DFT-HSE06 run on ScZn₂Ge [P4/mmm], In on the Ge site, site fraction 1/8 finished: density of states within about 0.4 eV of the Fermi level = 0.251 states/eV per atom
HSE06+D3(BJ) run on MoSCl₃ [P-1], O on the Cl site (site 2 of 3), site fraction 1/24 (remark: doubtful: it includes the strain energy of another functional's geometry) finished: substitution energy = -0.13 eV
r2SCAN+D4 run on Rb2SbF5 [Cmcm], (001) surface, 16.9 Å film finished: computed band gap = 4.97 eV
DFT-HSE06 run on Pd₃AgS₄ [P4₂/m], neutral Pd vacancy (site 2 of 2), supercell size: 32 atoms finished: computed gap between filled and empty levels = 0.000 eV
DFT-r2SCAN run on Cu4NiAgAl6 [I4/mmm] finished: density of states within about 0.4 eV of the Fermi level = 0.203 states/eV per atom
DFT-PBEsol run on LaCrS₃ [Pnma], (001) surface, 19.4 Å thick film finished: magnetic moment = 0.60 μB/atom
DFT-r2SCAN run on La₄GaSb [C2/c], (100) surface, 8.2 Å thick film finished: surface energy = 1.01 J/m2
vdW-DF2 run on delta-YH₂ [Fm-3m] finished: volume = 12.3 Å³/atom [observed: volume 11.71 Å³/atom (diffraction)]
DFT-PBEsol run on Mg₃HfCo₈ [P3m1], Ir on the Co site (site 2 of 4), site fraction 1/24 finished: density of states within about 0.4 eV of the Fermi level = 1.135 states/eV per atom, spin polarisation near the Fermi level = -41.12 %, net spin moment of the cell = 24.85 μB, largest spin moment on one atom = 1.307 μB
DFT-r2SCAN run on AgIn [P6/mmm], (10-10) surface, 8.2 Å film (remark: doubtful) finished: work function = 4.10 eV
DFT-PBEsol run on MgAuP [P3m1], (11-20) surface, 10.3 Å film finished: ionization potential = 4.81 eV
optB88-vdW run on ordered LuSe₀.₇₅S₀.₂₅ [Pm-3m], neutral S-on-Se antisite, 32-atom simulation cell, with respect to the elemental phases (remark: doubtful: it includes the strain energy of another functional's geometry) finished: formation energy = -1.16 eV
v2-sregTM run on phi-AgIn2 [I4/mcm], Ir substituting for In, 1 in 16 finished: density of states within about 0.4 eV of the Fermi level = 0.394 states/eV per atom
MACE-MPA-0 (machine-learned potential) run on Ga₅Al₃P₅As₃ [Pm], Se on the P site (site 5 of 5), site fraction 1/10 finished: substitution energy = 0.04 eV
MS1 run on Cd₃Hg₂S₂Te₃ [Cm], (010) surface, 4.4 Å thick film (remark: doubtful: it includes the strain energy of another functional's geometry) finished: surface energy = 0.14 J/m2
DFT-r2SCAN run on NbCoNiAl [F-43m], (110) surface, 4.2 Å thick film finished: density of states within about 0.2 eV of the Fermi level = 0.506 states/eV per atom, spin polarisation near the Fermi level = -40.56 %, largest spin moment on one atom = 1.211 μB